1. Zr9Co7In14 [Fm-3m]: PBE net spin moment 0.06 Bohr magnetons per atom
2. GeTiO3 [P4mm]: PBE wavenumber of the lowest-lying optical phonon at the Brillouin zone centre (negative if imaginary) -94.24 cm⁻¹, average ε∞ 5.804, n∞ (orientational average) 2.409, optical anisotropy Δn (ne − no) -0.027
3. ReMoS4, freestanding sheet: LDA (VWN) calculated band-gap energy 0.00 eV
4. Rb2Pd3Se4 [Fddd], ε_biax = -0.75% in the (001) plane: PBEsol average volume per atom 26.1 A^3/atom
5. SrCu2As2 [P-3m1], -1.2% biaxial strain in the (0001) plane: CHGNet 0.3.0 (machine-learned potential) energy relative to the unstrained structure 1.083 meV atom⁻¹, mean biaxial stress (tension positive) -0.607 GPa
6. ordered Ge1.5Si1.5N4 [Cc], +1.5% biaxial strain in (001), no Poisson relaxation: MACE-MPA-0 (machine-learned potential) energy relative to the unstrained structure 6.894 meV atom⁻¹, mean biaxial stress (tension positive) 6.100 GPa
7. ordered CuTe0.5Se0.5 [P-6m2]: HSEsol+SOC calculated band-gap energy 0.00 eV
8. GaInN2 [R-3m]: PBE ρ 7.744 g/cm³, average nearest-neighbor distance 2.217 Å, unit-cell parameter a 3.177 Å, lattice constant c 15.64 Å, mean bond length between the Ga site and its 6 nearest neighbours 2.182 Å
9. ordered In0.6Al0.4P0.6As0.4 [Cm], ε_biax = +0.75% in the (001) plane: PBEsol first-shell Al bond distance (max.) 2.464 Å, out-of-plane strain normal to (001) -0.671 %
10. ZrPtS4 [P2/m], -1.2% uniaxial strain along [010]: PBE+D3(BJ) calculated smallest direct gap 0.792 eV
11. ScCu2AlO4 [P-3m1]: PBE formation energy -2.14 eV per atom
12. CaZnO2 [P3m1]: PBE ρ 3.771 g/cm³, average nearest-neighbor distance 2.057 Å, unit-cell parameter a 3.563 Å, lattice constant c 5.505 Å, mean bond length between the Ca site and its 4 nearest neighbours 2.209 Å
13. Cd2ZnSeTe2 [P3m1], ε_biax = -0.75% in the (0001) plane: Stillinger-Weber (force field) energy relative to the unstrained structure 0.993 meV atom⁻¹, mean biaxial stress (tension positive) -0.708 GPa
14. Ru2NbVN4 [Cm], ε_biax = -1.2% in the (001) plane: PBE average volume per atom 9.9 A^3/atom
15. AlRu [Pm-3m], constrained to the HfRu lattice: PBEsol C44 57.67 GPa, isotropic Poisson ratio (VRH) 0.189, polycrystalline longitudinal elastic wave velocity vl 4.588 km s⁻¹, transverse elastic wave velocity in the polycrystal 2.840 km s⁻¹, Debye temperature from elastic wave velocities 366.0 K
16. ordered Mn3Sn0.5Ge0.5C [P4/mmm], ε_biax = -4.5% in the (001) plane: PBEsol density of states within about 0.2 eV of the Fermi energy 0.684 states/eV per atom, DOS spin polarization near EF -35.61 %, maximum local spin moment 1.101 μ_B, energy relative to the unstrained structure 88.98 meV atom⁻¹, mean biaxial stress (tension positive) -31.81 GPa
17. Li5VO4 [Pmn21]: PBE+U calculated k-mesh bandgap (can be wider than the actual bandgap, values under 0.1 eV given as 0) 2.28 eV
18. Al2NP [P3m1], +2.4% uniaxial strain along [1-100], other dimensions held: PET-OMAD-S (machine-learned potential) wavenumber of the lowest-lying optical phonon at the Brillouin zone centre (negative if imaginary) 141.2 cm⁻¹
19. HfZrSiGeO8 [Imm2]: r²SCAN calculated band-gap energy 2.09 eV
20. nickel phosphorus triselenide [R3], ε_biax = +1.5% in the (0001) plane: LDA maximum local spin moment 0.900 μ_B
21. layered Li2MnO3, +1.5% [100] uniaxial strain, lateral dimensions fixed: RPBE (remark: not the ground state) maximum local spin moment 2.669 μ_B; vs lab value: unstrained Li2MnO3 (C2/m): ordered moment = 2.345 μB (for Mn, 6 K, neutron powder diffraction)
22. ordered Nb0.5Ta0.5Si [Pmm2], -3% axial strain in the [001] direction: PBE average volume per atom 15.9 A^3/atom
23. antifluorite Na2S [Fm-3m]: PET-OMat-S+D3(BJ) (machine-learned potential) Hill-averaged shear modulus GH 17.12 GPa, Young's modulus (Voigt–Reuss–Hill average) 44.07 GPa, C11 56.57 GPa, C12 23.47 GPa, C44 17.51 GPa, isotropic Poisson ratio (VRH) 0.287; vs lab value: C11 = 81.4 GPa (antifluorite), C12 = 33.4 GPa (antifluorite), C44 = 21.3 GPa (antifluorite)
24. ScYN2 [P3m1]: PBEsol K0 141 GPa